Computed values

Q: What does GFN1-xTB (tight binding) give for NbW2MoSe8 (Pmm2) (-1.5% biaxial strain in the (010) plane)?
A: The volume per atom is 18 Å³/atom.

Q: What does DFT (PBE) give for AuPdZn$_{2}$ (Fm$\bar{3}$m)?
A: The volume per atom is 15 Å³/atom.

Q: What does CHGNet 0.3.0 (machine-learned potential) give for gamma-HMnO$_{2}$ (P2$_{1}$/c)?
A: The volume per atom is 9 Å³/atom.
Experimentally, HMnO2 (P21/c) has a volume of 8.45 Å³/atom (diffraction).

Task: estimate the vdW-DF-C09 result for Pt$_{2}$Se$_{3}$Te (P3m1) ((0001) biaxial strain, ε = -1.6%).
Answer: volume per atom 21 Å³/atom

Task: estimate the vdW-DF2 result for CrFeCl$_{4}$ (Cm).
Answer: volume per atom 24 Å³/atom

Task: estimate the MACE-MPA-0 (machine-learned potential) result for Ga$_{2}$AlBSb$_{4}$ (Pm).
Answer: volume per atom 27 Å³/atom

Task: estimate the PET-MAD-S 1.6 (machine-learned potential) result for marcasite-type RuSb$_{2}$.
Answer: volume per atom 22 Å³/atom
Experimentally, it has a volume of 21.05 Å³/atom (diffraction).

Task: estimate the vdW-DF-cx result for GaSc3N4 (P-6m2).
Answer: volume per atom 13 Å³/atom